Simulation summary

Q: What does r²SCAN give for the mercury aluminum selenide HgAl₂Se₄ [Fd-3m, No. 227]?
A: The clamped-ion dielectric permittivity ε(∞) is 8.70, the ε_ion is 7.24, the refractive index n is 2.95, the birefringence δ is 0.000, the sub-gap reflectivity R is 0.244 and the αel is 27.7 Å³ per formula unit.

Task: estimate the r²SCAN result for La3AlCrS7 [P21] (at 300 K).
Answer: lattice thermal conductivity κL in the a direction 0.86 W/m-K, LTC along the b-axis 1.1 W/m-K and lattice thermal conductivity κl in the c direction 0.98 W/m-K

Task: estimate the r²SCAN result for HoIn₃ intermetallic [Pm-3m, No. 221].
Answer: scattering efficiency of the strongest Raman-active phonon 0 ×10⁻⁹ per cm per sr and total Raman scattering efficiency 0 ×10⁻⁹ per cm per sr

Q: What does r2SCAN and r2SCAN+rVV10 give for Au₃NbTe₂Se₂ [Cmm2, No. 35]?
A: The refractive index for light polarized along the a axis is 3.057, the n (E ∥ b) is 3.037 and the refractive index for light polarized along the c axis is 2.968.

Q: What does r2SCAN with spin–orbit coupling give for the cesium copper zirconium selenide CsCuZrSe₃ [Cmcm, No. 63] (remark: The undoped crystal's own electrons and holes change the coefficient by 10 μV/K or more up to 10¹⁹ per cm³ at 600 K and up to 10¹⁹ at 900 K, and the second set's often at heavier doping and lower temperature too. Those values hang on the gap, and on giving electrons and holes the same relaxation time. r2SCAN usually makes a gap too narrow. HSE06 gives these bands a gap of 0.95 eV)?
A: The thermoelectric power of the undoped crystal parallel to the c axis at room temperature is 858 μV/K, the thermoelectric power of the undoped crystal parallel to the c axis at 600 K is 501 μV/K and the thermoelectric power of the undoped crystal parallel to the c axis at 900 K is 369 μV/K.

Task: estimate the r²SCAN result for indium tantalate [I4₁md, No. 109] (remark: without LO-TO splitting).
Answer: highest Γ-point phonon frequency 835 cm⁻¹
Experimentally, InTaO4 (P2/c) has a highest zone-centre phonon of 829 cm⁻¹ (powder, Raman scattering).

Task: estimate the HSE06 with spin–orbit coupling result for hole-type charge carriers in strontium bismuth oxide Sr₄Bi₂O [I4/mmm, No. 139].
Answer: thermoelectric power (TEP) at room temperature with doping of 1e+18 per cubic centimetre 368 μV/K, thermoelectric power (TEP) at room temperature with doping of 1e+19 per cubic centimetre 196 μV/K and thermoelectric power (TEP) at room temperature with doping of 1e+20 per cubic centimetre 78 μV/K

Q: What does HSE06 give for the calcium zinc tin fluoride CaZnSnF₆ [P312, No. 149]?
A: The clamped-ion dielectric permittivity ε(∞) is 2.54, the refractive index n is 1.59, the birefringence δ is 0.004, the sub-gap reflectivity R is 0.052 and the αel is 11.1 Å³ per formula unit.